DFT results

Q: What does WC give for A-type La$_{2}$O$_{3}$ (-3.6% uniaxial strain along [0001], other dimensions held)?
A: The calculated band gap is 3.71 eV.
Measurements on unstrained La2O3 (P-3m1) find a band gap of 5.4 eV.

Task: estimate the r²SCAN result for ZrRuNb2N4 in P-6m2 (on the lattice of ZrTaNb2N4).
Answer: calculated band gap 0.00 eV

Q: What does HSE06 give for YAlN$_{2}$ in P3m1?
A: The calculated band gap is 2.91 eV.

Q: What does r²SCAN give for diamond cubic Sn (+1% biaxial strain in the (001) plane)?
A: The calculated band gap is 0.00 eV.
In the lab, unstrained Sn (α, Fd-3m) shows a band gap of 0.0 eV (300 K).

Task: estimate the PBEsol result for SrGaSiH in P3m1.
Answer: calculated band gap 0.26 eV

Q: What does HSE06@PBE give for 3R-AgInO$_{2}$?
A: The calculated band gap is 1.52 eV.
Experiment gives it a band gap of 2.0 eV.

Task: estimate the GW (G0W0@LDA) result for B1 RbCl (at 0.5 GPa).
Answer: calculated band gap 7.91 eV
When RbCl (rocksalt, Fm-3m) at ambient pressure is measured, the band gap is 8.2 eV (80 K, direct, Γ15(3/2)-Γ1 interband threshold, optical absorption).

Q: What does PBEsol give for ordered Sn$_{0.25}$Si$_{0.75}$C in P-43m?
A: The calculated band gap is 1.68 eV.

Task: estimate the PBE+rVV10L result for zinc-blende BP in F-43m (at 10 GPa).
Answer: calculated band gap 1.12 eV
Experiment gives BP (F-43m) at ambient pressure a band gap of 2.0 eV (298 K).

Task: estimate the GW (G0W0@PBE) result for ZnO in F-43m (-1.5% uniaxial strain along [111]).
Answer: calculated band gap 1.81 eV
When unstrained ZnO (zinc blende, F-43m) is measured, the band gap is 3.27 eV.

Task: estimate the PBEsol result for BAl$_{2}$PAs$_{2}$ in P3m1.
Answer: calculated band gap 0.60 eV

Q: What does r²SCAN give for GaAl$_{2}$NP$_{2}$ in P3m1?
A: The calculated band gap is 0.55 eV.

Q: What does GW (G0W0@PBE) give for Na4ICl3 in Pm-3m?
A: The calculated band gap is 7.13 eV.

Q: What does PBE0@PBE give for ordered In$_{0.5}$Al$_{0.5}$P in P3m1 (on the lattice of GaAlP2)?
A: The calculated band gap is 2.67 eV.
When In0.5Al0.5P (zincblende random alloy, F-43m) is measured, the smallest direct gap is 2.6 eV (film, low-temperature optical absorption).

Task: estimate the AM05 result for δ-WN in P-6m2 (on the lattice of WC).
Answer: calculated band gap 0.00 eV

Q: What does HSE06 give for cubic GaP?
A: The calculated band gap is 2.28 eV.
Measurements on it find a band gap of 2.25 eV (zincblende, 300 K).